Relaxed structures from a DFT study of 2H-WS2 (P63/mmc) with Se on 1% of the S sites (3.7×10²⁰ cm⁻³); bulk layered crystal, periodic array of neutral dopants, at the undoped r2SCAN+rVV10 lattice

They can include metastable forms, forms that only their symmetry keeps from distorting, and reference structures, such as a clean host or a free molecule. Many lattices were held, and may come from another functional.

A doped cell (99 S, 1 Se and 50 W atoms), relaxed in r2SCAN+rVV10 on the undoped crystal's lattice:
150
Lattice="0 0 12.4942 7.9262 13.7286 0 -7.9262 13.7286 0" pbc="T T T"
S 0 3.661 1.557
S -1.585 6.406 1.557
S 1.585 6.406 1.557
S -3.169 9.152 1.555
S 0 9.152 1.556
S 3.169 9.152 1.555
S -4.755 11.899 1.555
S -1.585 11.898 1.556
S 1.585 11.898 1.556
S 4.755 11.899 1.555
S -6.341 14.645 1.555
S -3.17 14.644 1.556
S 0 14.644 1.556
S 3.17 14.644 1.556
S 6.341 14.645 1.555
S -4.756 17.39 1.556
S -1.585 17.389 1.556
S 1.585 17.389 1.556
S 4.756 17.39 1.556
S -3.171 20.134 1.555
S 0 20.134 1.555
S 3.171 20.134 1.555
S -1.586 22.881 1.554
S 1.586 22.881 1.554
S 0 25.627 1.554
W 0 1.831 3.122
W -1.585 4.576 3.123
W 1.585 4.576 3.123
W -3.17 7.322 3.122
W 0 7.322 3.123
W 3.17 7.322 3.122
W -4.754 10.068 3.12
W -1.585 10.068 3.122
W 1.585 10.068 3.122
W 4.754 10.068 3.12
W -6.34 12.814 3.12
W -3.17 12.814 3.122
W 0 12.813 3.122
W 3.17 12.814 3.122
W 6.34 12.814 3.12
W -4.756 15.559 3.122
W -1.585 15.559 3.122
W 1.585 15.559 3.122
W 4.756 15.559 3.122
W -3.171 18.305 3.122
W 0 18.304 3.122
W 3.171 18.305 3.122
W -1.586 21.049 3.12
W 1.586 21.049 3.12
W 0 23.796 3.119
S 0 3.661 4.689
S -1.585 6.407 4.689
S 1.585 6.407 4.689
S -3.17 9.153 4.688
S 0 9.152 4.689
S 3.17 9.153 4.688
S -4.756 11.898 4.687
S -1.585 11.898 4.689
S 1.585 11.898 4.689
S 4.756 11.898 4.687
S -6.341 14.644 4.688
S -3.171 14.644 4.689
S 0 14.644 4.689
S 3.171 14.644 4.689
S 6.341 14.644 4.688
S -4.756 17.39 4.689
S -1.585 17.39 4.689
S 1.585 17.39 4.689
S 4.756 17.39 4.689
S -3.17 20.135 4.688
S 0 20.135 4.687
S 3.17 20.135 4.688
S -1.588 22.88 4.683
S 1.588 22.88 4.683
S 0 25.63 4.683
Se 0 23.796 7.645
S 0 1.832 7.808
S -1.585 4.576 7.807
S 1.585 4.576 7.807
S -3.169 7.321 7.808
S 0 7.322 7.807
S 3.169 7.321 7.808
S -4.741 10.068 7.807
S -1.583 10.067 7.807
S 1.583 10.067 7.807
S 4.741 10.068 7.807
S -6.334 12.826 7.807
S -3.169 12.814 7.807
S 0 12.813 7.806
S 3.169 12.814 7.807
S 6.334 12.826 7.807
S -4.755 15.561 7.807
S -1.585 15.559 7.806
S 1.585 15.559 7.806
S 4.755 15.561 7.807
S -3.172 18.303 7.807
S 0 18.303 7.807
S 3.172 18.303 7.807
S -1.592 21.038 7.807
S 1.592 21.038 7.807
W 0 3.662 9.373
W -1.584 6.406 9.373
W 1.584 6.406 9.373
W -3.166 9.152 9.376
W 0 9.152 9.373
W 3.166 9.152 9.376
W -4.754 11.899 9.373
W -1.584 11.899 9.372
W 1.584 11.899 9.372
W 4.754 11.899 9.373
W -6.339 14.648 9.376
W -3.17 14.644 9.372
W 0 14.644 9.371
W 3.17 14.644 9.372
W 6.339 14.648 9.376
W -4.756 17.39 9.373
W -1.585 17.389 9.372
W 1.585 17.389 9.372
W 4.756 17.39 9.373
W -3.173 20.132 9.376
W 0 20.133 9.373
W 3.173 20.132 9.376
W -1.602 22.871 9.367
W 1.602 22.871 9.367
W 0 25.646 9.367
S 0 1.833 10.941
S -1.585 4.576 10.939
S 1.585 4.576 10.939
S -3.168 7.321 10.941
S 0 7.322 10.939
S 3.168 7.321 10.941
S -4.753 10.068 10.939
S -1.583 10.069 10.941
S 1.583 10.069 10.941
S 4.753 10.068 10.939
S -6.339 12.815 10.939
S -3.169 12.814 10.939
S 0 12.814 10.938
S 3.169 12.814 10.939
S 6.339 12.815 10.939
S -4.753 15.561 10.941
S -1.584 15.559 10.938
S 1.584 15.559 10.938
S 4.753 15.561 10.941
S -3.17 18.302 10.941
S 0 18.304 10.939
S 3.17 18.302 10.941
S -1.586 21.048 10.939
S 1.586 21.048 10.939
S 0 23.796 10.906
